InGa5Sb6 in R3, -2% biaxial strain in the (0001) plane; GGA-PBEsol (remark: without LO-TO splitting); top zone-centre optical mode 228 cm-1
Rb3BAs2 in C2/c, +5.4% shear strain between [001] and [010]; GGA-PBEsol; lowest Γ-point phonon frequency excluding acoustic modes (imaginary reported as negative) 41.82 cm-1; direction-averaged optical dielectric constant 4.784; long-wavelength index of refraction (isotropic average) 2.187
RbBrCl2 in R-3m; WC; hole effective mass (harmonic mean over directions) 1.831 m₀
Ta3WCo2 in Fmm2, -1.5% biaxial strain in the (001) plane; r²SCAN; length of lattice vector a 4.829 Å; length of lattice vector b 8.473 Å; c-axis length 8.640 Å; D_calc 15.87 g/cm^3; mean nearest-neighbour distance 2.519 Å; minimum first-shell distance around W 2.558 Å
Cd6S2Te3Se in P1; optB86b-vdW; conduction-band effective mass 0.06 m₀
α-Ti in P63/mmc, -2.4% biaxial strain in the (10-10) plane; EAM (force field); lowest Γ-point phonon frequency excluding acoustic modes (imaginary reported as negative) 136.2 cm-1
Ta6Mn4CoPd in I4/mmm; GGA-PBEsol; bulk modulus B0 243 GPa
In2B2P3As in P-4m2; TPSS; calculated E_gap 0.00 eV
Rb2MgCdAs2 in P-4m2; HSE; calculated E_gap 1.16 eV
Y2ZnAl in P4/mmm; GGA-PBEsol; heat of formation -0.41 eV atom⁻¹
2H β-CuCNS; HSE; calculated E_gap 3.24 eV [lab value: band gap = 3.6 eV]
Pb3Zn2S3Te2 in R3m, on the lattice of Pb3Cd2S3Te2; HSE (remark: doubtful: the cells may differ in a second way, such as a distortion that only some of them made, so their differences needn't come from the stated change); calculated Eg (direct) 0.674 eV
LaAg2Al2 in I4/mmm; SevenNet-l3i5 (machine-learned potential); lowest Γ-point phonon frequency excluding acoustic modes (imaginary reported as negative) 75.06 cm-1
PdNi2Al in P4/mmm, -1% uniaxial strain along [001]; r²SCAN; DOS within ~0.2 eV of EF 0.601 states/eV per atom; average electron speed at the Fermi level 3.288 10⁵ m/s; spin polarization around the Fermi energy -64.65 %; maximum local spin moment 0.444 μB; ΔE vs. the undeformed cell 0.562 meV atom⁻¹; uniaxial tensile stress (negative in compression) -1.483 GPa
La3Fe6Si2Ge in C2/m; PET-OMat-S (machine-learned potential); modulus of rigidity (Hill average) 37.81 GPa; Hill-averaged Young's modulus 99.73 GPa; ω_max(Γ) of the simulation cell 390.4 cm-1; energy of mixing ΔE_mix (reference states: LaFe2Si and LaFe2Ge, both in space group R-3m) 0.426 meV atom⁻¹; Poisson's ratio νH in the Hill approximation 0.319; isotropic aggregate VP 4.673 km/s
Be4IrAl in F-43m; r²SCAN; conduction-band effective mass 0.20 m₀
LaInAlGe2 in P3m1; rev-vdW-DF2+U; DOS within ~0.2 eV of EF 0.383 states/eV per atom
TiCrNiAl in F-43m, -2.4% uniaxial strain along [001]; HSE; net magnetic moment μ 1.25 μB per atom
PbHg2MgS4 in I-4; GGA-PBEsol; D_calc 5.931 g/cm^3; mean nearest-neighbour distance 2.526 Å; length of lattice vector a 5.960 Å; c-axis length 11.99 Å; mean interatomic distance between sulfur and its 4 nearest neighbouring atoms 2.593 Å
AuAsO4 in I-4; GGA-PBEsol; modulus of rigidity (Hill average) 32.11 GPa; Hill-averaged Young's modulus 79.71 GPa; elastic stiffness constant C11 172.8 GPa; elastic stiffness constant C12 -32.94 GPa; elastic stiffness constant C13 37.71 GPa
BaCa2Pb3S6 in C2/m; r²SCAN; conduction-band effective mass 0.33 m₀
GdHAt2 in P63/mmc; rVV10+SOC; maximum local spin moment 6.729 μB; magnitude of the largest atomic orbital magnetic moment 0.088 μB
BaAuAlGe2 in I4mm; GGA-PBEsol; elastic stiffness constant C33 108.8 GPa; elastic stiffness constant C44 48.34 GPa; direction-averaged Drude plasma frequency 5.376 eV; in-plane Drude plasma frequency 5.904 eV; free-carrier plasma energy in the c direction 4.120 eV; direction-averaged resistivity scaling figure of merit (ρ0λ) 15.60 10⁻¹⁶ Ω m²
SbPSSe2 in Cm; DFT-LDA; heat of formation -0.13 eV atom⁻¹